First-principles data

Crystal & Symmetry & Case & Method & Remark & Result & observed \\
\hline
ordered AlAs0.4P0.6 & No. 160 & - & SCAN+rVV10 & - & volume 21.3 Å^3/atom & - \\
Ge1 Sb1 Te3 & No. 160 & -1.6% axial strain in the [1-100] direction & r2SCAN+rVV10 & - & density of states within about 0.2 eV of the Fermi energy 0.444 states/eV per atom; ΔE vs. the undeformed cell 1.408 meV/atom; σ (uniaxial, tension positive) -0.878 GPa & - \\
scandium silicide Sc4Si3 & No. 220 & - & PET-OMat-S (machine-learned potential) & - & ΔEf -0.71 eV/atom & - \\
silver nickel tin sulfide Ag2NiSnS4 & No. 42 & - & PET-OMat-S (machine-learned potential) & - & ΔEf -0.21 eV/atom & - \\
potassium calcium zinc fluoride K2CaZnF6 & No. 225 & - & HSE06 hybrid DFT & doubtful & hole conductivity effective mass (directional harmonic mean) 1.800 m₀ & - \\
ordered Sc0.5Ga0.25Al0.25N & No. 123 & - & WC & - & theoretical minimum direct band gap 0.709 eV & - \\
WMo5 intermetallic & No. 12 & - & r2SCAN meta-GGA & - & direction-averaged Drude plasma frequency 8.147 eV; orientationally averaged ρλ figure of merit 6.832 10⁻¹⁶ Ω m² & - \\
Bi2 O1 S2 & No. 12 & - & r2SCAN+rVV10 & doubtful: it includes the strain energy of another functional's geometry & ΔEf -0.77 eV/atom & - \\
PtV2Si2 & P4/mbm & on the lattice of PtNi2Si2 & HSE06 hybrid DFT & - & density of states within about 0.2 eV of the Fermi energy 0.318 states/eV per atom & - \\
TiTaNbIr intermetallic & No. 216 & - & PET-MAD-S 1.6 (machine-learned potential) & - & bulk modulus K 172 GPa & - \\
wurtzite BP & - & -3.6% axial strain in the [0001] direction & MACE-MPA-0 (machine-learned potential) & - & volume 11.5 Å^3/atom & unstrained BP (F-43m): volume = 11.77 Å³/atom (diffraction) \\
ordered AlP0.125As0.375Sb0.5 & No. 160 & - & HSE06 hybrid DFT & - & theoretical band-gap energy 1.08 eV & - \\